Simulation summary

At the DFT-r2SCAN level, Sr3Ga3Si2TaO14 [P321] shows a cell volume per atom of 13.2 Å3/atom. As measured, it has a volume of 13.15 Å³/atom (diffraction). According to DFT-PBE, magnesium zinc oxide (Mg5ZnO6) [C2/m, monoclinic] (+1.5% shear, axes [001] and [010]) has a me* of 0.33 m_0. At the optB88-vdW level, an atomically thin sheet of AsSbSeTe2 shows an ionisation energy of 5.16 eV. At the TPSS level, zinc nickel oxide (ZnNi2O4) [Fd-3m, cubic] (nonmagnetic calculation) (remark: doubtful) shows an average DOS within approximately ±0.4 eV of the Fermi level of 0.819 states/eV per atom. According to DFT-PBE, ordered Hf0.25Ti0.75Si0.75Ge0.25 [Pm, monoclinic] (remark: doubtful: it includes the strain energy of another functional's geometry) has a ΔHf of -0.71 eV atom⁻¹. At the DFT-PBEsol level, ordered Mg0.5Cd0.5F2 [Cmmm, orthorhombic] (+3% (010) biaxial strain, out-of-plane dimension fixed) shows a calculated E_gap of 3.85 eV. At the DFT-PBEsol level, ordered Ga0.5Al0.5P0.75As0.25 [Amm2, orthorhombic] shows a longest As bond length in the first coordination shell of 2.430 angstrom. According to DFT-PBEsol, Ga3AsSb2 [Cc] (P1 order) (remark: doubtful: the gap is so narrow that the bands may be crossed or inverted) has a calculated E_gap of 0.09 eV.